How well do first-principles methods describe Sb2Te3 (R-3m)?

Young's modulus: calculated: SevenNet-l3i5+D3(BJ) (machine-learned potential) 44.34 GPa; LDA 69.92 GPa; vdW-DF-cx 68.9 GPa; PBEsol 60 GPa; revPBE+D3 51.18 GPa; PET-OMat-S+D3(BJ) (machine-learned potential) 38.05 GPa; optB88-vdW 33.15 GPa; SevenNet-0+D3(BJ) (machine-learned potential) 33.44 GPa; rev-vdW-DF2 52.98 GPa; PET-OMAD-S+D3(BJ) (machine-learned potential) 55.03 GPa; PBE+D3(BJ) 63.95 GPa; PET-MAD-S 1.6+D3(BJ) (machine-learned potential) 44.81 GPa | lab: 45 GPa (polycrystal, 300 K, resonant ultrasound)
Debye temperature: calculated: LDA 222.6 K; PBE+D3(BJ) 206.8 K; SevenNet-l3i5+D3(BJ) (machine-learned potential) 168.6 K | lab: 157 K; 160 K
Band gap: calculated: optB88-vdW 0.00 eV; PW91 0.00 eV; WC 0.00 eV; r2SCAN+rVV10 0.28 eV; RPBE 0.00 eV; PBE+D3(BJ) 0.00 eV; LDA 0.00 eV; revTPSS 0.00 eV; LDA (VWN) 0.00 eV; vdW-DF-cx 0.00 eV; r2SCAN 0.00 eV; PBE 0.00 eV; PBEsol+D3 0.00 eV; PBE+D4 0.00 eV | lab: 0.3 eV (tetradymite, 298 K); 0.28 eV; 0.2 eV (layered quintuple-layer structure, scanning tunneling spectroscopy)
Lattice constant c: calculated: PBE+D3(BJ) 29.82 Å | lab: 30.479 Å (powder, 300 K, XRD Rietveld refinement); 30.424 Å
Volume: calculated: PBEsol 31.49 Å³/atom; r2SCAN+D4 33.02 Å³/atom; PET-MAD-S 1.6+D3(BJ) (machine-learned potential) 32.88 Å³/atom; PBE+D3(BJ) 31.45 Å³/atom; SevenNet-l3i5+D3(BJ) (machine-learned potential) 31.39 Å³/atom; SevenNet-0+D3(BJ) (machine-learned potential) 31.35 Å³/atom; optB88-vdW 34.34 Å³/atom; LDA 30.94 Å³/atom; r2SCAN+rVV10 32.96 Å³/atom; r2SCAN+D3(BJ) 32.68 Å³/atom; rev-vdW-DF2 32.66 Å³/atom; PBEsol+D3(BJ) 29.79 Å³/atom; PBE+D4 31.42 Å³/atom; vdW-DF-cx 32.74 Å³/atom | lab: 31.24 Å³/atom (diffraction); 31.97 Å³/atom (302 K, diffraction)
Lattice constant a: calculated: PBE+D3(BJ) 4.274 Å | lab: 4.25 Å (tellurantimony, tellurobismuthite type); 4.267 Å (rhombohedral layered tetradymite type, 300 K, hexagonal setting, powder XRD)
Transverse speed of sound: calculated: LDA 2.113 km/s; PBE+D3(BJ) 1.977 km/s; SevenNet-l3i5+D3(BJ) (machine-learned potential) 1.597 km/s | lab: 1.75 km/s (polycrystal, 300 K, resonant ultrasound)
Density: calculated: PBE+D3(BJ) 6.614 g/cm³; LDA 6.77 g/cm³; HSE06+D3 6.84 g/cm³; r2SCAN+rVV10 6.67 g/cm³; PBEsol 6.6 g/cm³ | lab: 6.5 g/cm³ (rhombohedral); 6.44 g/cm³ (tetradymite)
Longitudinal speed of sound: calculated: SevenNet-l3i5+D3(BJ) (machine-learned potential) 3.062 km/s; LDA 3.698 km/s; PBE+D3(BJ) 3.375 km/s | lab: 2900 m/s, or 2.9 km/s (bulk reference value)
Highest zone-center phonon (calculated without LO-TO splitting): calculated: CHGNet 0.3.0+D3(BJ) (machine-learned potential) 124 cm⁻¹; r2SCAN+rVV10 173.2 cm⁻¹; SevenNet-0+D3(BJ) (machine-learned potential) 168.1 cm⁻¹; PBE+D4 167.5 cm⁻¹; PET-MAD-S 1.6+D3(BJ) (machine-learned potential) 179.3 cm⁻¹; PBEsol+D3(BJ) 174.9 cm⁻¹; r2SCAN+D4 173 cm⁻¹; vdW-DF2 148.8 cm⁻¹; LDA 167.7 cm⁻¹; PET-OMAD-S+D3(BJ) (machine-learned potential) 163.3 cm⁻¹; PBE+D3(BJ) 167.6 cm⁻¹; MACE-MPA-0+D3(BJ) (machine-learned potential) 173.9 cm⁻¹; vdW-DF-cx 165.4 cm⁻¹; PBE+D3 164.8 cm⁻¹ | lab: 165.3 cm⁻¹ (rhombohedral layered tetradymite type, single crystal, 300 K, Raman spectroscopy)